## rock-salt HfN
r2SCAN results
theoretical band gap with SOC: 0.00 eV
experimental value: band gap 0 eV (a metal, no gap)

## CdC4N2H4Cl2 (C2/m), point defect Va_N, atomic chemical potentials pinned by the products of host decomposition
r2SCAN+rVV10 with HSE06 band edges results
formation energy (charge +1, Fermi level at VBM): 1.67 eV
formation energy (charge 0, Fermi level at VBM): 1.66 eV
formation energy (charge -1, Fermi level at VBM): 4.37 eV

## Mg2Ge3O8 (C2/m), point defect Al_Ge, position 2a, x/a = 0, y/b = 0, z/c = 0
r2SCAN with HSE06 band edges results
remark: further charges may be stable
emission linewidth at room temperature for electron capture by the 0 charge state: 0.80 eV

## LiHo3Ge2O8F2 (C2/c), Cl on O's site, site 8f at 0.16 0.43 0.37, in the growth that favours it most
r2SCAN with HSE06 band edges results
formation energy (charge +1, Fermi level at VBM): -1.39 eV
formation energy (charge 0, Fermi level at VBM): 2.93 eV
formation energy (charge -1, Fermi level at VBM): 6.80 eV

## BaGeSiS4 (P21/m), point defect N_S, 4f (0.29, 0.5, 0.59), growth limit minimizing the defect's ΔH_f
r2SCAN+rVV10 with HSE06 band edges results
formation energy with the Fermi level at midgap: 1.94 eV

## Ca3(PO4)2 (R-3m), small electron polaron
r2SCAN results
trapping energy: 0.55 eV
trap level below the conduction band edge: 1.74 eV
lattice distortion energy: 1.19 eV
migration barrier: 0.12 eV

## La3WO6(BO3) (P63), (10-10) facet, top layer 2 O, then O, from the bulk band edges
r2SCAN results
ionisation energy: 7.2 eV

## Na2CuH3 (Cmce), Sr on Na's site, site 8f at 0 0.05 0.15, in equilibrium with the phases into which the crystal would decompose
r2SCAN with HSE06 band edges results
remark: further charges may be stable
formation energy (charge +1, Fermi level at VBM): -0.87 eV
formation energy (charge -1, Fermi level at VBM): 5.69 eV

## double perovskite Sr2NiWO6(001) surface (I4/m), top layer NiWO4, then Sr2O2, from the bulk band edges
r2SCAN+U results
ionisation energy: 6.4 eV

## CdSn0.75Ge0.25As2 (I-42d), random alloy
r2SCAN+rVV10 results
formation energy: -0.2 eV per atom

## KLaTe2 (R-3m), point defect H_i, at the allowed chemical potentials that minimize its formation energy
r2SCAN+rVV10 with HSE06 band edges results
formation energy (charge +1, Fermi level at VBM): 0.84 eV
formation energy (charge -1, Fermi level at VBM): 2.82 eV

## CuAu2F8(010) surface (P21/c), top layer F, then Au, from the bulk band edges
r2SCAN results
ionisation energy: 9.2 eV